| compound | space group | case | method | result | experimental value |
|---|---|---|---|---|---|
| wurtzite ZnTe | P63mc | +1.2% biaxial strain in the (10-10) plane | GGA-PBEsol | atomic volume 28 A^3/atom | unstrained ZnTe (P63mc): volume 27.59 Å³/atom (diffraction) |
| CsRbK2OI2 | I4mm | - | HSE | atomic volume 40 A^3/atom | - |
| Al2SiTe | I-42d | +1.5% shear strain between [001] and [100] | rSCAN | computed energy gap 1.2 eV | - |
| WTiS3Te | P3m1 | - | HSE06+D3(BJ) | total magnetic moment per atom 0.0 μB per atom | - |